Simulation summary

dhcp Pd [P6₃/mmc, no. 194], ε = +1.6% along [11-20], all other strain components zero by HSE06 => lowest optical phonon at the zone centre (negative if imaginary) 38.63 cm⁻¹
MoSTe [Cm, no. 8], -1.5% axial strain in the [010] direction by r2SCAN+D3(BJ) (remark: without LO-TO splitting) => top optical phonon 416 cm-1
yttrium zirconium carbide (Y₂ZrC₃) [I4/mmm, no. 139] by HSE06 => calculated band gap 0.00 eV
La3ScO6 [R-3] by HSE06+BSE => refractive index at 589 nm with excitons 2.091
CuAgGa₄As₂Te₄ [C222, no. 21] by HSE06 => volume 27.0 Å³/atom
ordered Mg₀.₅Zn₀.₅RuGa [P-3m1, no. 164] by PBEsol => density of states within about 0.2 eV of the Fermi level 0.460 states/eV per atom, shear modulus (Hill average) 44.36 GPa, Young's modulus (Hill average) 121.2 GPa, elastic constant C11 277.8 GPa, elastic constant C12 124.6 GPa, elastic constant C13 74.25 GPa
WGeSi [C2/c, no. 15] by PBEsol (remark: without LO-TO splitting) => top optical phonon 356 cm-1
Rb₃TaSe₂Po₂ [Fmm2, no. 42] by PBEsol => lowest optical phonon at the zone centre (negative if imaginary) 32.67 cm⁻¹, mean electronic relative permittivity 4.865, long-wavelength refractive index (mean over directions) 2.206
RuPt5 [Cmmm] by PBEsol => density of states within about 0.2 eV of the Fermi level 1.527 states/eV per atom, shear modulus (Hill average) 106.7 GPa, Young's modulus (Hill average) 285.7 GPa, Poisson's ratio (Hill average) 0.339, longitudinal speed of sound in a polycrystal 4.659 km/s, transverse speed of sound in a polycrystal 2.297 km/s
β-Cu2HgI4 [I-42m] by PBEsol => calculated band gap 0.60 eV; vs measured: Cu2HgI4 (I-42m): band gap 1.96 eV (film, optical measurement)
Ti-Au-Ga compound Ti₃Au₂Ga [P4/mmm, no. 123] by PBEsol => calculated band gap 0.00 eV
Ga2Te3 [R-3m] by HSE06 => calculated band gap 0.00 eV; vs measured: Ga2Te3 (sphalerite type, F-43m): band gap 1.1 eV